First-principles data

formula & space group & case & expt. & theory & remark & result \\
\hline
L10 IrNb(101) surface & - & 6.9 Å thick film & - & MS-B86bl & doubtful: it includes the strain energy of another functional's geometry & γ_surf 2.62 J/m2 \\
AgSbS & Pnma & O substituting for S, 1 in 8 & - & HISS+SOC & - & calculated maximum gap around the Fermi energy 1.024 eV; calculated highest occupied to lowest unoccupied eigenvalue gap 1.024 eV \\
SnPt3S4Se4 & Cm & - & - & rVV10 & - & cell parameter a 12.21 Å; b lattice parameter 3.750 Å; lattice constant c 12.87 Å \\
LuFe4B & P6/mmm & - & - & HSE06 & - & maximum local spin moment 2.921 Bohr magnetons \\
L12 Pt3Ag & Pm-3m & Li substituting for Pt, 16.7% Li & - & r²SCAN & - & N(E) within ~0.4 eV of EF 0.581 states/eV per atom \\
Zr6N6Te2S & P-31m & - & - & LDA & doubtful: it includes the strain energy of another functional's geometry & enthalpy of mixing ΔH_mix from the P-3m1 end members Zr₂N₂Te and Zr₂N₂S 41.99 meV per atom \\
TeZr & P-6m2 & In incorporated on the Zr sublattice, 1-in-18 replacement & - & HSE06 & - & substitution energy 3.24 eV \\
ordered Sc₀.₇₅Ga₀.₂₅N & C2/m & - & - & PBEsol & - & calculated bandgap 0.50 eV \\
CsKCdPb & Ama2 & - & - & r²SCAN & - & cell parameter a 6.846 Å; b lattice parameter 8.822 Å; lattice constant c 11.60 Å \\
ordered Hf₀.₅Zr₀.₅N & P-6m2 & neutral vacant Zr site, 48-atom supercell, referenced to the pure elements & - & r²SCAN & - & E_form 3.94 eV \\
hexagonal InO₃Y & P6₃cm & - & band gap = 3.8 eV (powder, diffuse reflectance edge) & HSE06 & - & calculated maximum gap around the Fermi energy 3.603 eV; calculated highest occupied to lowest unoccupied eigenvalue gap 3.603 eV \\
CTi₂ & P-3m1 & neutral vacant C site, 27-atom supercell, Ti-rich conditions & - & PET-OMat-S (machine-learned potential) & - & E_form 0.47 eV \\
CsF₆LiTi & P312 & - & - & N12-SX & - & calculated bandgap 6.93 eV \\
CGaTi₂(11-20) surface & R-3m & 4.6 Å thick film & - & r²SCAN & - & γ_surf 2.54 J/m2 \\
AgAu5O4 & C2/m & - & - & MACE-MPA-0 (machine-learned potential) & - & shear modulus (VRH average) 14.96 GPa; isotropic Young's modulus in the Voigt–Reuss–Hill (VRH) scheme 41.11 GPa; maximum zone-centre phonon frequency ω_max of the modelled cell 474.5 cm-1; enthalpy of mixing ΔH_mix from the R-3m end members Ag₃O₂ and Au₃O₂ -9.167 meV per atom; Poisson's ratio νH in the Hill approximation 0.374; isotropic aggregate VP 2.595 km/s \\
PtAg2Cu3 & Pmmm & - & - & WC & - & N(E) within ~0.4 eV of EF 0.356 states/eV per atom \\